Computed values

Compound, Space group, System, Functional, Remark, Result, measured
MoSeTe, P6_3mc, +0.5% biaxial strain in the (0001) plane, PBE+D3(BJ), -, volume per atom 22 Å³ per atom, -
TlI, Fm-3m, -, GGA-PBE, -, effective mass of electrons 0.31 m₀, -
SnSiGe2, R3m, +0.8% uniaxial strain along [0001], GGA-PBE, -, volume per atom 26 Å³ per atom, -
cubic CsPbBr3, -, -, GW (G0W0 from LDA), -, calculated lowest direct bandgap 2.449 eV, -
SnS2, -, "2D slab, +1.6% uniaxial strain along a shortest lattice vector, other dimensions held", WC, -, electron affinity (EA) 5.3 eV, -
Ba2Sn3, Immm, -0.8% biaxial strain in the (010) plane, GGA-PBEsol, -, density of states within about 0.2 eV of the Fermi energy 0.576 states/eV per atom; energy relative to the unstrained structure 0.914 meV per atom; mean biaxial stress (tension positive) -0.520 GPa, -
MnSeO4, Ama2, -, r2SCAN+rVV10, -, net spin moment 0.5 μB/atom, -
defect chalcopyrite CdAl2Te4, I-4, -, GGA-PBE, -, theoretical density 4.758 g cm⁻³; mean NN distance 2.690 Å; lattice parameter a 6.287 Å; unit-cell edge length c 11.95 Å; average Al-site bond length (4 nearest neighbors) 2.660 Å, "density 5.1 g/cm³ (defect chalcopyrite, structure uncertain), a = 6.011, c = 12.21 Å (powder)"
NaAsF4, Cmmm, -, GGA-PBEsol, -, volume per atom 14 Å³ per atom, -
wurtzite CdO, P63mc, -, PET-OMAD-S (machine-learned potential), -, bulk elastic modulus 102 GPa, "CdO (monteponite, Fm-3m): bulk modulus 148 GPa (isothermal)"
CuIn2Sn2, C2/c, "+1% biaxial strain in the (100) plane, other dimensions held", GGA-PBEsol, -, mean NN distance 2.732 Å; shortest Sn–neighbor distance in the first coordination shell 2.711 Å; d_max from Sn to its first coordination shell 2.737 Å, -
Ni2LiAg3H4, Amm2, -, PET-OMat-S (machine-learned potential), -, volume per atom 10 Å³ per atom, -
B2 CoAl, Pm-3m, -, r²SCAN, -, density of states within about 0.2 eV of the Fermi energy 0.361 states/eV per atom; average Fermi velocity 3.237 10⁵ m/s, -
Na2AgInP2, P-4m2, -, GGA-PBE, -, formation energy per atom -0.3 eV/atom, -
GeSi2N4, Cc, "-3% uniaxial strain along [001], other dimensions held", GGA-PBEsol, doubtful, hole effective mass m_h* harmonically averaged over directions 1.186 m₀, -
Mg4PbSiO8, F-43m, -, GGA-PBEsol, -, lattice parameter a 8.447 Å; theoretical density 5.075 g cm⁻³; mean NN distance 1.895 Å; shortest Mg–neighbor distance in the first coordination shell 1.997 Å; d_max from Mg to its first coordination shell 2.191 Å, -